CaMg5GaSn (space group C2/c) | PBEsol | computed bandgap 0.00 eV
CaCdNb4O12 (space group C2/m), uniaxial [010] strain of -1.5% | r2SCAN0 | computed bandgap 5.95 eV
rocksalt potassium bromide, uniaxial [111] strain of +3% | HSE06 | computed bandgap 5.48 eV; vs experiment: unstrained KBr (Fm-3m): band gap = 7.4 eV
TaRh2 (space group Pnma) | OFR2 | computed bandgap 0.00 eV
Ag2ZnIn2S5 (space group Cm) | HSE06 | computed bandgap 1.28 eV
IrCo2Cu2Al (space group Imm2) | PBEsol | computed bandgap 0.00 eV
V5AgC2 (space group Immm) | r2SCAN+SOC | computed bandgap 0.00 eV
ordered Mg0.5Zn0.5S0.875Se0.125 (space group P3m1), -1.5% biaxial strain parallel to (10-10) | AM05 | computed bandgap 2.16 eV
Hg3Zn5S6Se2 (space group P3m1), -1.6% biaxial strain in the (0001) plane | HSE06 | computed bandgap 0.58 eV
ordered In0.75Al0.25P0.75As0.25 (space group P3m1) | TASK | computed bandgap 1.70 eV
FeNiAg2 (space group P4mm) | PBEsol+SOC | computed bandgap 0.00 eV
Na3AuTe2 (space group I4132), +1.2% uniaxial strain along [111] | HSE06 | computed bandgap 2.92 eV
Sc3CuO (space group Cmcm), P = 3 GPa | r²SCAN | computed bandgap 0.00 eV
Cu4CdSi2S7 (space group C2) | GW (G₀W₀@r2SCAN) | computed bandgap 1.93 eV
PdBi (space group Pmma) | vdW-DF2 | computed bandgap 0.00 eV; vs experiment: PdBi (orthorhombic, Cmc21): band gap = 0 eV (a metal, no gap)
YCrFeCoC (space group Pmmm), -3% biaxial strain in the (001) plane | HSE06 | computed bandgap 0.00 eV
Ru3AgCu4 (space group P2/m) | r²SCAN | computed bandgap 0.00 eV
MgPdPtGe2 (space group I-4m2) | PBEsol | computed bandgap 0.00 eV
ordered PtGeTe0.5Se0.5 (space group P2_1) | TASK | computed bandgap 0.38 eV
Mg5Zn (space group Amm2), +3% biaxial strain in the (100) plane | HSE06 | computed bandgap 0.00 eV
MnCo4In3 (space group R-3m), +1.5% biaxial strain parallel to (0001) | HSE06 | computed bandgap 0.00 eV
Na2SnBrI3 (space group I4mm), P = 3 GPa | evGW0@PBEsol | computed bandgap 1.07 eV
CaIrRhO6 (space group P-31m) | PBEsol | computed bandgap 0.00 eV
CH8N4O4S (space group P-1), P = 1.5 GPa | rVV10 | computed bandgap 5.14 eV